Simulation summary

According to DFT-PBEsol, monoclinic Ti5C2N3 (space group C2/m) has a DOS near EF (about ±0.2 eV) of 0.338 states/eV per atom. According to vdW-DF-cx, cubic MgSc (space group Pm-3m) has an average volume per atom of 22.8 A^3/atom. According to DFT-PBEsol, monoclinic Hf3Si3N8 (space group C2) has an average volume per atom of 11.6 A^3/atom. At the SevenNet-0 (machine-learned potential) level, rhombohedral Ba2OTe (space group R-3m) shows a stiffness matrix element C11 of 46.50 GPa, a stiffness matrix element C12 of 60.98 GPa, a stiffness matrix element C13 of 38.32 GPa, a stiffness matrix element C33 of 85.92 GPa and a stiffness matrix element C44 of 14.37 GPa. At the BLYP level, tetragonal lead(II) titanate (space group P4mm) shows a theoretical min. direct gap of 2.899 eV. According to GW (G0W0 from PBE), monoclinic ordered K0.5Na0.5HO (space group Pm) has a theoretical min. direct gap of 5.662 eV. At the TPSS level, HfNbTi2O8 (space group C222) (remark: doubtful: the average over energy may be far from the value at the Fermi level itself, and can even change the other way) shows a DOS near EF (about ±0.4 eV) of 0.318 states/eV per atom and an electron spin polarization in an energy window around EF of 51.01 %. At the DFT-PBE level, InGa2N3 (space group I-4m2) (+1% uniaxial strain along [001]) shows an average volume per atom of 13.4 A^3/atom. According to MACE-MPA-0+D3(BJ) (machine-learned potential), rhombohedral LaSc2LuO6 (space group R3) has an average volume per atom of 13.0 A^3/atom. According to DFT-PBE, a sheet of SnCdSe2 (remark: doubtful) has an electron affinity of 4.11 eV. At the DFT-PBEsol level, an isolated sheet of Bi3SbTe6 shows a lattice constant a of 4.320 Å, a b of 7.487 Å, a mean nearest-neighbor separation of 3.043 Å and a thickness between the outermost atoms of 7.488 Å. According to DFT-PBEsol, monoclinic YAlN2 (space group C2/m) (remark: without LO-TO splitting) has a highest Γ-point phonon frequency of 711 cm⁻¹. At the DFT-r2SCAN level, Sr2SnTiO6 (space group Pmm2) shows a theoretical density of 5.692 g/cm³, a mean nearest-neighbor separation of 2.107 Å, a lattice constant a of 3.997 Å, a b of 7.957 Å, a unit cell dimension c of 4.016 Å and a ⟨dNN⟩ (Sr site, 12-fold coordination) of 2.827 Å. According to DFT-PBE, monoclinic ordered In0.5Ga0.25Al0.25P (space group Cm) has an average volume per atom of 23.5 A^3/atom. At the PBE+D3 level, orthorhombic SnC2O6 (space group C222) shows a hole eff. mass (directional harmonic avg.) of 2.496 m₀. At the vdW-DF level, tetragonal Sr2RuSnO6 (space group I4/m) (P = 2.5 GPa) shows a magnetic moment per atom of 0.20 Bohr magnetons per atom. According to SevenNet-l3i5 (machine-learned potential), PtPbSi (space group F-43m) (remark: without LO-TO splitting) has a highest Γ-point phonon frequency of 132 cm⁻¹. At the DFT-r2SCAN level, ZrVC2 (space group R-3m) shows an average volume per atom of 10.9 A^3/atom. At the DFT-PBEsol level, monoclinic ordered In0.4Ga0.2Al0.4P (space group Cm) (+2.25% (100) biaxial strain) shows an average volume per atom of 22.9 A^3/atom. At the DFT-PBEsol level, delta-HAlO2 (space group Pnnm) (remark: doubtful; without LO-TO splitting) shows a highest Γ-point phonon frequency of 1598 cm⁻¹. In the lab, HAlO2 (boehmite, orthorhombic, Cmc21) shows a highest zone-centre phonon of 3290 cm⁻¹ (powder, 300 K, FTIR). At the MACE-MPA-0 (machine-learned potential) level, hexagonal YAuO2 (space group P6_3/mmc) (+3% (0001) biaxial strain) shows an average volume per atom of 17.7 A^3/atom. At the MACE-MPA-0 (machine-learned potential) level, tetragonal WSiC2 (space group P-4m2) shows a formation energy of 0.23 eV/atom. According to DFT (LDA), Ba2ZrSnO6 (space group P4/mmm) has a formation energy of -3.15 eV/atom. At the DFT-r2SCAN level, orthorhombic HfTaTi2Si4 (space group Pmmm) shows a lattice constant a of 3.644 Å, a b of 4.499 Å, a unit cell dimension c of 7.570 Å, a theoretical density of 7.593 g/cm³ and a mean nearest-neighbor separation of 2.614 Å. At the BLYP level, cubic ordered Cd0.75Hg0.25Te (space group P-43m) (-1% (001) biaxial strain) shows an E_strain of 0.722 meV/atom and a direction-averaged in-plane stress σip (positive for tension) of -0.316 GPa. At the SevenNet-l3i5 (machine-learned potential) level, monoclinic Fe2PtPdNi8 (space group Pm) (under uniaxial strain of -1.5% in the [001] direction) shows an E_strain of 1.120 meV/atom and a σ (uniaxial, tension positive) of -2.036 GPa. At the DFT-PBE level, orthorhombic BaPbZr2O6 (space group Amm2) shows a hole eff. mass (directional harmonic avg.) of 1.430 m₀. At the DFT (LDA) level, tetragonal TaMoC2 (space group P4/mmm) (remark: doubtful: it includes the strain energy of another functional's geometry) shows a formation energy of -0.28 eV/atom. At the DFT-PBEsol level, B-diniobium pentoxide (under uniaxial strain of +0.8% in the [010] direction) shows a theoretical min. direct gap of 2.739 eV. Experiment gives unstrained Nb2O5 (orthorhombic, Pbam) a band gap of 3.5 eV. According to HSE06@PBE, hexagonal LuPO4 (lutetium(III) phosphate) (space group P6_222) has a theoretical Eg of 7.19 eV. When LuPO4 (I41/amd) is measured, the band gap is 8.27 eV (approximate value). At the HSEsol level, rhombohedral YSc3GaN5 (space group R3m) shows a theoretical Eg of 1.27 eV. According to PBE0@PBE, wurtzite zinc monoselenide (space group P6_3mc) has a theoretical Eg of 3.21 eV. When it is measured, the band gap is 2.8 eV (wurtzite, 300 K, direct).